DFT results

formula & symmetry & system & method & remark & result & experiment \\
\hline
tetragonal IrSc2Mg & P4/mmm, no. 123 & biaxially strained by +1% in the (110) plane, cell otherwise fixed & DFT-HSE06 & - & theoretical energy band gap 0.00 eV & - \\
monoclinic Al2SeSCl2 & Pm, no. 6 & uniaxially strained by +2.4% along [010], zero transverse strain & MN12-SX & - & threshold energy for strong absorption (10 per micrometer) 5.529 eV; 589 nm reflectivity 10.82 %; n at 589 nm 1.981; absorption index k at 589 nm 0.000; n at 193 nm 2.870; absorption index k at 193 nm 0.499 & - \\
rhombohedral AgKC2N2 & R-3m, no. 166 & uniaxial strain ∥ [1-100]: -3% & HSE06+BSE & - & electron–hole binding energy of the lowest direct excitonic state 1.594 eV; lowest bright exciton energy 3.079 eV; refractive index at 589 nm including excitonic effects 1.822 & unstrained AgKC2N2 (P-31c): refractive index = 1.63 (at 589 nm, along c, 298 K) \\
trigonal Mo2InKO8 & P-3m1, no. 164 & - & DFT-r2SCAN & - & V/N 17.7 Å³/atom & Mo2InKO8 (Pnma): volume = 15.81 Å³/atom (diffraction) \\
tetragonal HgPd2MgSr & I-4m2, no. 119 & - & DFT-HSE06 & without LO-TO splitting & maximum zone-center phonon frequency (no LO-TO splitting) 205 cm^-1 & - \\
tetragonal ZnLiKTe2 & I-4m2, no. 119 & - & DFT (LDA) & - & elastic stiffness constant C33 53.10 GPa; elastic stiffness constant C44 9.47 GPa; ν_H 0.302; polycrystalline longitudinal sound velocity 3.258 km/s; shear sound speed (polycrystalline) 1.734 km/s; elastic-constant Debye temperature T_D 195.0 K & - \\
As2O3 & P21/m & - & r2SCAN+D3(BJ) & - & V/N 15.7 Å³/atom & As2O3 (P21/c): volume = 16.34 Å³/atom (298 K, diffraction) \\
monoclinic SnGe5SeTe5 & Cm, no. 8 & uniaxial strain ∥ [001]: +1.5% & DFT-PBEsol & - & m_e* 0.22 m_e & - \\
trigonal HfSi2C3 & P3m1, no. 156 & - & rev-vdW-DF2 & - & V/N 11.6 Å³/atom & - \\
tetragonal Au4Pt2Ca & I4/mmm, no. 139 & uniaxial strain ∥ [110]: +1.2% & DFT (LDA) & - & mean density of states in a window of roughly ±0.2 eV centred on E_F 0.411 states/eV per atom & - \\
orthorhombic ZnCaO2 & Pmmn, no. 59 & under biaxial strain of -2.4% in the (001) plane & DFT-PBEsol & - & V/N 11.2 Å³/atom & - \\
C9H9NO2 & P-1 & +1.2% biaxial strain in the (001) plane & r2SCAN+D3(BJ) & - & energy relative to the unstrained structure 0.179 meV per atom; avg. in-plane stress (+ = tension) 0.298 GPa & - \\
CO2 & C2/c & at 3 GPa & rVV10 & - & m_h* (harmonic average over directions) 2.602 m_e & - \\
tetragonal AgGdS2 & I41md, no. 109 & - & PBEsol+SOC & - & total magnetic moment per atom 1.74 μ_B/atom & - \\
tetragonal AuTl2K3O2Te & P-4m2, no. 115 & - & DFT-HSE06 & doubtful & m_h* (harmonic average over directions) 0.767 m_e & - \\
Mg2V2O7 & P-1 & -0.5% uniaxial strain along [010] & DFT-PBEsol & - & m_e* 5.42 m_e & - \\